Computed values

crystal  space group  system  theory  remark  result  measured
triclinic Mn2AsPSe8  #2  -  r2SCAN+rVV10  -  magnetic moment 0.40 μB per atom  -
rhombohedral Cd2HgBe2Se5  #160  -  GGA-PBEsol  -  direction-averaged hole mass mh (harmonic mean) 0.223 m₀; Hill shear modulus 20.15 GPa; E_Hill 54.01 GPa; elastic stiffness coefficient c11 74.49 GPa; elastic stiffness coefficient c12 40.10 GPa  -
trigonal Ca2MgTe3  #164  -  GGA-PBEsol  -  static k value 14.9  -
tetragonal ScTiPd4Al2  #123  -  MACE-MPA-0 (machine-learned potential)  without LO-TO splitting  highest phonon wavenumber at q = 0 (without LO–TO splitting) 279 cm⁻¹  -
rhombohedral La2AsBi  #166  -  HISS+SOC  -  V/N 32.8 Å³/atom  -
trigonal strontium zinc oxide  #152  -  r²SCAN  -  effective mass of electrons 0.38 m₀  -
orthorhombic molybdenum nickel boride  #71  -  MACE-MPA-0 (machine-learned potential)  -  V/N 10.3 Å³/atom  volume 10.23 Å³/atom (diffraction)
tetragonal TiPd2Cd  #123  on the lattice of TiPd2In  r²SCAN  -  nearest-neighbor distance averaged over all atoms 2.748 Å; mean bond length between the Cd site and its 14 nearest neighbours 3.027 Å  -
orthorhombic RhAsTe  #29  -  r²SCAN  without LO-TO splitting  highest phonon wavenumber at q = 0 (without LO–TO splitting) 256 cm⁻¹  -
tetragonal B3N2P  #119  +0.75% biaxial strain in the (110) plane  DD-r2SCANH  -  theoretical lowest direct band-gap energy E_dir 2.791 eV  -
orthorhombic V4WRu  #65  -3% biaxial strain in the (001) plane  LDA  -  electronic density of states near the Fermi level (within about 0.2 eV) 0.514 states/eV per atom  -
MnCo2Sn  Fm-3m  +1.5% biaxial strain in the (001) plane  PBEsol+DMFT  -  largest local d moment surviving at long times in the paramagnet 3.572 μB; max. instantaneous d moment 3.719 μB  -
CsLi2F3  Immm  -  WC  -  V/N 13.2 Å³/atom  -
hexagonal Zr2NbC  #187  -  SevenNet-0 (machine-learned potential)  without LO-TO splitting  highest phonon wavenumber at q = 0 (without LO–TO splitting) 551 cm⁻¹  -
CsLiMnTe2  I-4m2  -  HSE06  not the ground state  V/N 33.5 Å³/atom  -
monoclinic AgBS2  #15  -2% biaxial strain in the (001) plane  HSE06+D3  without LO-TO splitting  highest phonon wavenumber at q = 0 (without LO–TO splitting) 852 cm⁻¹  -